DFT results

[HISS] Ag₃Co₂CuSn₂ [R3̄m, No. 166], neutral Sn vacancy (V(Sn)), 32-atom supercell (remark: doubtful): total magnetization of the cell = 15.73 μ_B
[r2SCAN] C₂InPTa₄ [P6̄m2, No. 187], Nb dopant on a Ta site (Nb(Ta)) (site 1 of 2), 1/16 substitution: substitution energy = -0.20 eV
[HSE03] InSbGeTe4 [R3m], sheet, 1 layer (remark: doubtful): E_vac − E_VBM = 4.94 eV
[SevenNet-l3i5+D3(BJ) (machine-learned potential)] HOSeY [P2₁/m, No. 11]: mean atomic volume = 16.7 Å3/atom
[PET-OMat-S (machine-learned potential)] CoMg₈ [P6̄2m, No. 189]: bulk modulus B_0 = 36 GPa
[r2SCAN] Al₃Ni₂Pt(101̄0) [P3̄m1, No. 164], film thickness 10.8 Å: ⟨d_NN⟩ = 2.458 Å, z_max − z_min of the slab's atomic positions = 9.665 Å, minimum atomic pair distance r_min = 2.343 Å
[LDA] Sc3Ti5N8 [R-3m]: DOS within ~0.4 eV of E_F = 0.348 states/eV per atom
[PBEsol] tetragonal AgCl₂Cs: mean atomic volume = 30.0 Å3/atom; vs measured: AgCl2Cs (Cmcm): volume = 29.84 Å³/atom (diffraction)
[r2SCAN] CdBe2SeS2 [Cc]: mean atomic volume = 18.4 Å3/atom
[PBEsol] BeSe₃Te₂Zn₄ [Imm2, No. 44], Al dopant on a Zn site (Al(Zn)) (site 2 of 4), 1/12 substitution: substitution energy = 1.23 eV
[WC] I₆Rb₂Ru(1 1 1) [Fm3̄m, No. 225], film thickness 6.4 Å: magnetic moment per atom = 0.22 μB per atom
[r2SCAN] Mg₂O₆TiZr [R3, No. 146]: effective mass of electrons = 4.72 mₑ
[PBEsol] Au₃In₄ [C2/m, No. 12], neutral Au vacancy (V(Au)) (next to 1 Au and 7 In), Au-rich limit, 28-atom supercell: formation energy E_f = 1.16 eV
[HSE12s] Au₂BiNaRb₃Sb [Pm, No. 6]: calculated bandgap = 1.16 eV
[PBEsol] CN₂VW₂ [P6̄m2, No. 187], neutral N-on-C antisite (N(C)), 24-atom supercell: DOS within ~0.4 eV of E_F = 0.388 states/eV per atom
[LDA] TaTe₂ (tantalum(IV) telluride) [R3m, No. 160] (remark: doubtful: it includes the strain energy of another functional's geometry): formation energy per atom = -0.33 eV per atom